First-principles data

With AM05, we obtain for dyscrasite (Ag3Sb) in Pmm2, No. 25 a density of states within about 0.2 eV of the Fermi energy of 0.291 states/eV per atom and a mean Fermi speed of 9.337 10⁵ m/s.
With DFT-PBE, we obtain for MoS4Te4W3 in Pm, No. 6 (remark: doubtful: it includes the strain energy of another functional's geometry) a formation energy from the elements of -0.38 eV/atom.
With HSE06@PBE, we obtain for HfLi2O6W in R3, No. 146 (+3.6% strain along [0001], no Poisson relaxation) a theoretical bandgap energy of 4.76 eV.
With SevenNet-l3i5+D3(BJ) (machine-learned potential), we obtain for InAlO3 in R3m (-0.8% uniaxial strain along [0001]) an E_strain of 0.530 meV atom⁻¹ and a longitudinal stress in uniaxial tension (+) or compression (−) of -1.910 GPa.
With rigid-ion Morse (force field), we obtain for GeO4Sn in P-42_1m, No. 113 a V/N of 10.6 Å³/atom.
With DFT (LDA), we obtain for PtSn4 in Ccce, No. 68 (+1.5% biaxial strain parallel to (001)) an a-axis lattice constant of 6.472 Å, a unit cell dimension b of 11.46 Å, a lattice constant c of 6.299 Å, a mass per unit volume of 9.526 g/cc, an avg. NN distance r_NN of 2.778 Å and a minimum first-shell distance around Pt of 2.778 Å. When PtSn4 (Ccce) is measured, a = 6.419 Å (298 K, Bond X-ray diffractometry, on the paper's own axes).
Calculations on wurtzite AlSb in P63mc (+4.5% shear strain between [11-20] and [0001]) with HSE06@PBE yield a theoretical bandgap energy of 1.43 eV. Experiment gives unstrained AlSb (zincblende, F-43m) a band gap of 1.58 eV (300 K).
With PET-OMat-S (machine-learned potential), we obtain for AsB3NP in P3m1, No. 156 a bulk modulus B_0 of 165 GPa.
With DFT-PBE, we obtain for TlO4I in F-43m (remark: doubtful) a hole eff. mass (directional harmonic avg.) of 3.023 m₀.
Calculations on w-boron nitride (under uniaxial strain of -2% in the [11-20] direction) with non-SCC DFTB (tight binding) yield a V/N of 6.3 Å³/atom. Experiment gives unstrained BN (F-43m) a volume of 5.91 Å³/atom (diffraction).
Calculations on GaInSeTe in Cm, No. 8 with MACE-MPA-0 (machine-learned potential) yield a V/N of 26.2 Å³/atom.
Calculations on gallium monoselenide in P6_3/mmc, No. 194 with PBE+D3(BJ) yield a formation energy from the elements of -0.41 eV/atom. In the lab, GaSe (phase not stated) shows a formation enthalpy of -161.2 kJ/mol.